First-principles data

## K2AgTaS4 (Fddd)
PET-MAD-S 1.6 (machine-learned potential) results
V/N: 27.9 Å³ per atom
experiment: volume 27.69 Å³/atom (diffraction)

## Nb (Fm-3m)
MEAM (force field) results
V/N: 18.1 Å³ per atom
experiment: Nb (Im-3m): volume 17.98 Å³/atom (diffraction)

## RuNiAl2 (Cmmm), ordered, space group P4/mmm, 67% unlike pairs
PW91 results
V/N: 12.9 Å³ per atom

## Si2GeO6 (C222), -2.4% equibiaxial strain in (001)
SevenNet-0 (machine-learned potential) results
V/N: 14.6 Å³ per atom